Compound	Space group	Case	Method	Remark	Result	measured
rhombohedral NiBrI	R3m	under biaxial strain of -1% in the (0001) plane	rev-vdW-DF2	-	maximum site-projected spin moment 1.228 μ_B; ΔE vs. the undeformed cell 1.666 meV per atom; average in-plane stress (σ$_{xx}$ + σ$_{yy}$)/2 (tensile > 0) -1.007 GPa	-
rhombohedral Ga$_{2}$SeS	R3m	at 6 GPa	optB88-vdW	-	atomic volume 21.4 Å^3/atom	-
KAlGeO4	P31c	-	rSCAN	-	atomic volume 15.4 Å^3/atom	-
hexagonal GdAuIn	P$\bar{6}$2m	[11$\bar{2}$0]–[0001] shear strain: +3%	DFT-PBE	-	average nearest-neighbor distance 2.943 Å; shortest center-to-vertex distance in the Au coordination polyhedron 2.832 Å; d$_{max}$ from Au to its first coordination shell 3.168 Å	-
CrOBr	-	two-dimensional crystal	MACE-MPA-0 (machine-learned potential)	without LO-TO splitting	highest-frequency Γ mode without LO–TO splitting 468 1/cm	-
Ga-II	I$\bar{4}$3d	-	DFT-PBE	-	a 6.102 Å; mass density 6.115 g/cm³; average nearest-neighbor distance 2.854 Å; shortest center-to-vertex distance in the Ga coordination polyhedron 2.854 Å; d$_{max}$ from Ga to its first coordination shell 2.854 Å	Ga (Cmce): density 5.907 g/cm³ (at STP)
wurtzite GaAs	P63mc	+1% biaxial strain in the (10-10) plane	mBJ	-	computed E$_{gap}$ 1.37 eV	unstrained GaAs (cubic, F-43m): band gap 1.35 eV
AlN	P-6m2	started as P-6m2	r²SCAN+rVV10	-	E$_{f}$ -1.17 eV/atom	AlN (P63mc): formation enthalpy -318 kJ/mol (298 K, Kubaschewski thermochemical tables)
hexagonal CuPb$_{4}$P$_{3}$	P$\bar{6}$m2	at 1 GPa	DFT-PBEsol	-	atomic volume 24.7 Å^3/atom	-
rhombohedral PtNiCu$_{3}$	R3m	under biaxial strain of +2% in the (0001) plane	DFT-PBEsol	-	density of electronic states g(E) within roughly 0.2 eV on either side of the Fermi level 0.807 states/eV per atom; spin polarization near the Fermi level -44.51 %; maximum site-projected spin moment 0.425 μ_B; ΔE vs. the undeformed cell 11.36 meV per atom; average in-plane stress (σ$_{xx}$ + σ$_{yy}$)/2 (tensile > 0) 7.099 GPa	-
trigonal Ga$_{3}$PAs$_{2}$	P3m1	under biaxial strain of -1.5% in the (0001) plane	SevenNet-0 (machine-learned potential)	-	lowest ω$_{opt}$(Γ) (< 0 if imaginary) 57.74 1/cm	-
trigonal Mg$_{2}$HgS$_{2}$Se	P3m1	-	TPSS	-	directionally averaged hole effective mass (harmonic mean) 0.296 m₀	-
rhombohedral Fe$_{2}$O$_{3}$	R$\bar{3}$c	under biaxial strain of +1.5% in the (10$\bar{1}$0) plane	rigid-ion Morse (force field)	-	ΔE vs. the undeformed cell 5.139 meV per atom; average in-plane stress (σ$_{xx}$ + σ$_{yy}$)/2 (tensile > 0) 5.705 GPa	-
tetragonal MnFe$_{4}$	I4/mmm	under biaxial strain of +2% in the (001) plane	SCAN	-	net spin moment 2.83 μ_B/atom	-
Pb2TiVSe6	Pmm2	-	DFT-PBE	-	net spin moment 0.11 μ_B/atom	-
La2NiS4	I4/mmm	-3% uniaxial strain along [001]	DFT-PBE	-	mean transverse normal strain 0.753 %	-
Zn4SSe3	Cm	-	DFT-PBEsol	-	computed E$_{gap}$ 1.40 eV	-
trigonal ZnAl$_{2}$	P$\bar{3}$m1	under biaxial strain of -1% in the (0001) plane	WC	-	density of electronic states g(E) within roughly 0.2 eV on either side of the Fermi level 0.354 states/eV per atom; average electron speed at the Fermi level 12.69 10⁵ m/s	-
orthorhombic CdCoF$_{4}$	Cmmm	[001]–[100] shear strain: +4.5%	PBEsol+U	-	net spin moment 0.50 μ_B/atom	-
cubic Ni$_{2}$AuSn	Fm$\bar{3}$m	-	revPBE	-	density of electronic states g(E) within roughly 0.2 eV on either side of the Fermi level 0.590 states/eV per atom; average electron speed at the Fermi level 6.032 10⁵ m/s	-
trigonal MgZnO$_{2}$	P3m1	under biaxial strain of +2% in the (10$\bar{1}$0) plane	DFT-PBE	-	computed E$_{gap}$ 1.59 eV	Mg0.5Zn0.5O (alloy): band gap 4.5 eV (film, metastable solid solution)
MgZnGe2O6	R3	-	SevenNet-l3i5 (machine-learned potential)	-	lowest ω$_{opt}$(Γ) (< 0 if imaginary) 122.2 1/cm	-
Mo$_{2}$Te$_{3}$S	-	two-dimensional crystal, ε$_{biax}$ = +1.2% in plane	optB88-vdW	doubtful	IP 4.82 eV	-
orthorhombic Sc$_{5}$In$_{3}$N$_{8}$	Pmm2	+2.4% strain applied along the [010] axis	PET-OMat-S (machine-learned potential)	-	ΔE vs. the undeformed cell 4.491 meV per atom; tension-positive uniaxial stress 4.804 GPa	-
orthorhombic Pb$_{2}$HfTiO$_{6}$	Pmm2	under biaxial strain of +1% in the (001) plane, other dimensions fixed	PET-MAD-S 1.6 (machine-learned potential)	-	ΔE vs. the undeformed cell 2.764 meV per atom; average in-plane stress (σ$_{xx}$ + σ$_{yy}$)/2 (tensile > 0) 3.200 GPa	-
sinoite (Si$_{2}$N$_{2}$O)	-	+1.2% strain applied along the [010] axis	DFT-PBE	-	ΔE vs. the undeformed cell 1.138 meV per atom; tension-positive uniaxial stress 2.676 GPa	-
cubic Sc$_{3}$BSn	Pm$\bar{3}$m	-2% strain applied along the [111] axis	DFT-PBEsol	-	lowest ω$_{opt}$(Γ) (< 0 if imaginary) 127.4 1/cm	-
tetragonal PdCoSi$_{4}$	P4/mmm	-	PET-OMat-S (machine-learned potential)	-	G$_{Hill}$ 42.97 GPa; Hill-averaged Young's modulus 116.3 GPa; C11 205.9 GPa; C12 81.65 GPa; C13 111.4 GPa; C33 171.3 GPa	-
tetragonal LiSr$_{4}$Mg	I422	under biaxial strain of +1.5% in the (100) plane	DFT-PBEsol	-	c lattice constant 7.039 Å; mass density 2.453 g/cm³; average nearest-neighbor distance 3.596 Å; shortest center-to-vertex distance in the Sr coordination polyhedron 3.634 Å; d$_{max}$ from Sr to its first coordination shell 4.588 Å; perpendicular strain ε$_{⊥}$ along the (100) normal -1.866 %	-
trigonal Sn$_{2}$ZnCd$_{3}$SSe$_{5}$	P3m1	-	DFT-PBE	-	atomic volume 30.3 Å^3/atom	-
W2SSe3	P3m1	-	DFT (LDA)	-	computed E$_{gap}$ 0.76 eV	-
trigonal SrZrI$_{2}$	P$\bar{3}$m1	-	DFT-PBEsol	-	a 3.772 Å; c lattice constant 9.247 Å; mass density 6.304 g/cm³; average nearest-neighbor distance 3.075 Å	-